Calculated properties

Calculations on RbCuZrSeS2 (No. 63) with hybrid DFT (HSE06) yield a mean atomic volume of 24 Å3/atom. With DFT (r2SCAN), we obtain for manganese cobalt nickel germanide (Mn2CoNiGe2) (No. 11) a mean atomic volume of 13 Å3/atom. With DFT (r2SCAN), we obtain for Eu4MgC3P2 (No. 62) a mean atomic volume of 20 Å3/atom. With DFT (r2SCAN), we obtain for tantalum indium nitride (Ta9In3N4) (No. 162) a mean atomic volume of 15 Å3/atom. Calculations on Be3SeS2 (No. 31) with hybrid DFT (HSE06) yield a mean atomic volume of 15 Å3/atom. Calculations on cesium zinc vanadium selenide (Cs3ZnVSe5) (No. 12) with r2SCAN+rVV10 yield a mean atomic volume of 35 Å3/atom. Calculations on K2SiO3 (Cmcm) with hybrid DFT (HSE06) yield a mean atomic volume of 17 Å3/atom. Experimentally, K2SiO3 (P21/c) has a volume of 16.80 Å³/atom (diffraction). With DFT (r2SCAN), we obtain for Na3Li12MgTiV15O48 (No. 1) (no spin) a mean atomic volume of 12 Å3/atom. With hybrid DFT (HSE06), we obtain for SrMn3InAl7Te16 (No. 1) a mean atomic volume of 34 Å3/atom. Calculations on erbium magnesium hydride (Er6Mg23H) (No. 225) (no spin) with DFT (r2SCAN) yield a mean atomic volume of 23 Å3/atom. With DFT (r2SCAN), we obtain for calcium lutetium oxide (CaLu2O4) (No. 62) a mean atomic volume of 13 Å3/atom. Measurements on it find a volume of 13.29 Å³/atom (diffraction). Calculations on α-zinc chloride with hybrid DFT (HSE06) yield a mean atomic volume of 29 Å3/atom. When ZnCl2 (P21/c) is measured, the volume is 25.10 Å³/atom (diffraction).